Simulation summary

rev-vdW-DF2 predicts that a free-standing 2D crystal of MoSSe (P3m1) (1-layer) (remark: doubtful) has an electron affinity (EA) of 3.80 eV.
RPBE+D3 predicts that the (010) surface of Ga3PAs2 (Imm2) (11.8 Å film) has an electron affinity (EA) of 3.80 eV.
r2SCAN predicts that the (110) facet of ordered Sc0.5Al0.5N (P4/mmm) (12.9-Å-thick slab) has an electron affinity (EA) of 2.14 eV.
PBEsol gives the (010) facet of ordered Si0.5Ge0.5 (Ama2) (5.5-Å-thick slab passivated with hydrogen) an electron affinity (EA) of 3.36 eV.
PBE gives a free-standing 2D crystal of Sn2SiGeSe2S6 an electron affinity (EA) of 5.67 eV.
PBE+D3(BJ) gives a sheet of SnGeSe4 (P2/m) (2 layers) an electron affinity (EA) of 5.87 eV.
PBE gives the (010) surface of Pb2Bi2Te5 (Cm) (6.3 Å film) an electron affinity (EA) of 3.21 eV.
r2SCAN+D4 predicts that a free-standing 2D crystal of Bi3SbTe6 (Cm) (1-layer) has an electron affinity (EA) of 4.22 eV.
HSE06@PBE predicts that the (001) facet of scheelite-type AgReO4 (8.5-Å-thick slab) has an electron affinity (EA) of 4.76 eV.
PBE+D3(BJ) gives the (11-20) facet of ZnSiN2 (R-3m) (8.5-Å-thick slab) an electron affinity (EA) of 4.08 eV.
r2SCAN+D3(BJ) predicts that a sheet of W2MoS5Se (Cm) (1 layer) (remark: doubtful) has an electron affinity (EA) of 3.89 eV.
LDA predicts that the (110) surface of InN (F-43m) (3.6 Å film) has an electron affinity (EA) of 4.66 eV. Experiment gives InN (P63mc) an electron affinity of 5.8 eV (approximate value).
RPBE gives the (100) facet of KCdSb (P4/nmm) (9.6-Å-thick slab) an electron affinity (EA) of 2.38 eV.
PBE gives the (11-20) surface of In2PBi (R3m) (6.6 Å film) an electron affinity (EA) of 4.06 eV.
RPBE gives the (010) facet of TiO2 (Pnma) (9.4-Å-thick slab) an electron affinity (EA) of 4.26 eV. As measured, TiO2 (phase not stated) has an electron affinity of 4.1 eV (from conduction band minimum versus vacuum).
r2SCAN+rVV10 predicts that a free-standing 2D crystal of WS2 (P63/mmc) (N = 2 layers) has an electron affinity (EA) of 3.98 eV. When WS2 (R3m) is measured, the electron affinity is 3.62 eV (film, 1 layer, inverse photoemission with UPS).